Computed values

## Zr4S7Te in R3m
PET-OMat-S (machine-learned potential) results
remark: without LO-TO splitting
maximum zone-center phonon frequency (no LO-TO splitting): 315 cm-1

## Ta4V3 in P6/mmm
r2SCAN results
average DOS within approximately ±0.2 eV of the Fermi level: 0.944 states/eV per atom

## R-niobium pentoxide in C2/m, No. 12
BLYP results
atomic volume: 14.8 Å3/atom
measured: volume 14.64 Å³/atom (diffraction)

## rhombohedral Li₂CdSnBr₆ in R3, No. 146
evGW0@r2SCAN results
theoretical Eg (direct): 4.357 eV

## CaPbMo2O8 in I-4
r2SCAN results
electron effective mass m*: 2.11 mₑ

## orthorhombic Cs₄Br₂IClF₄ in Amm2, No. 38
PBEsol results
average high-frequency dielectric constant: 2.943
polarization-averaged long-wavelength refractive index: 1.716

## B2 RhIn, -2% isotropic strain within the (001) plane
PBEsol results
average DOS within approximately ±0.2 eV of the Fermi level: 0.355 states/eV per atom
⟨vF⟩: 6.260 10⁵ m/s
half-trace of the in-plane stress tensor (compression negative): 0.284 GPa

## orthorhombic Ga₂AlAsP₄ in Amm2, No. 38
SCAN results
average DOS within approximately ±0.2 eV of the Fermi level: 0.185 states/eV per atom

## orthorhombic Cs₃RbBr₄ in Cmmm, No. 65, uniaxially strained by +2% along [001]
PBEsol results
lowest ω_opt(Γ) (< 0 if imaginary): 24.36 cm-1
average high-frequency dielectric constant: 2.633
polarization-averaged long-wavelength refractive index: 1.623

## orthorhombic SrCaY₄Ag₄Au₂ in Imm2, No. 44
PBEsol results
average DOS within approximately ±0.4 eV of the Fermi level: 0.682 states/eV per atom
G_Hill: 27.70 GPa
Hill-averaged Young's modulus: 72.61 GPa
highest Gamma-point phonon wavenumber of the calculated cell: 172.4 cm-1
enthalpy of mixing ΔH_mix from the I4mm end members CaY₂Ag₂Au and SrY₂Ag₂Au: 3.894 meV per atom
Poisson's ratio (Voigt–Reuss–Hill average): 0.311

## trigonal ZnCd₃STe₃ in P3m1, No. 156
HSE06 results
theoretical bandgap energy: 0.89 eV

## trigonal Cd₃Zn₃S₄Se₂ in P3m1, No. 156
r2SCAN results
formation enthalpy: -0.85 eV/atom

## orthorhombic InAlB₂SbP₃ in Pmm2, No. 25
r2SCAN results
average DOS within approximately ±0.4 eV of the Fermi level: 0.148 states/eV per atom
highest Gamma-point phonon wavenumber of the calculated cell: 647.6 cm-1
enthalpy of mixing ΔH_mix from the Pmm2 end members InAlB₂P₄ and InAlB₂Sb₄: 36.40 meV per atom

## tetragonal MgCdTe₂ in P4̄m2, No. 115
TASK results
theoretical Eg (direct): 2.907 eV

## orthorhombic ZnHg₂SSe₂ in Cmc2₁, No. 36
PET-OMat-S (machine-learned potential) results
atomic volume: 26.8 Å3/atom

## orthorhombic Sc₃Ru₂Ni in Cmmm, No. 65
HSE06 results
average DOS within approximately ±0.2 eV of the Fermi level: 0.388 states/eV per atom